DFT results

Crystal & Space group & Method & Lowest ω$_{opt}$(Γ) (< 0 if imaginary) [1/cm] & ε$_∞$ (isotropic average) & Isotropically averaged refractive index n(λ → ∞) & expt. \\
\hline
ordered PbZr$_{0.5}$Ti$_{0.5}$O$_3$ & Amm2 & DFT (PBEsol) & -57.55 & 6.674 & 2.583 & PbZr0.5Ti0.5O3 (alloy, P4mm): refractive index = 2.54 (film, ellipsometry at 633 nm); PbZr0.5Ti0.5O3 (perovskite, P4mm): electronic permittivity = 5.64 (film, spectroscopic ellipsometry) \\